Simulation summary

MoIr (Pnma) by DFT (PBEsol) → volume per atom 14.6 Å³/atom; vs expt.: MoIr (Pmma): volume = 14.64 Å³/atom (diffraction)
orthorhombic WIr2Co (Cmcm, no. 63) by DFT (PBEsol) → volume per atom 13.4 Å³/atom
Ta5Nb (P-3m1) by DFT (PBEsol) → volume per atom 17.7 Å³/atom
tetragonal Nb4MoGa (P4/mcc, no. 124) by DFT (PBEsol) → volume per atom 17.3 Å³/atom
monoclinic AgHgInTe3 (Cc, no. 9) by r2SCAN meta-GGA → volume per atom 34.6 Å³/atom
monoclinic LiH4PCO3 (P21/c, no. 14), under uniaxial strain of -1.2% in the [010] direction by HSE06+D3(BJ) → volume per atom 9.6 Å³/atom; vs expt.: unstrained LiH4PCO3 (P21/c): volume = 9.95 Å³/atom (85 K, diffraction)
rocksalt thallium chloride by HSE06 hybrid DFT → volume per atom 34.5 Å³/atom; vs expt.: TlCl (Pm-3m): volume = 29.68 Å³/atom (diffraction)
Mn2C (Pnnm) by MS-PBEl (remark: doubtful) → volume per atom 10.3 Å³/atom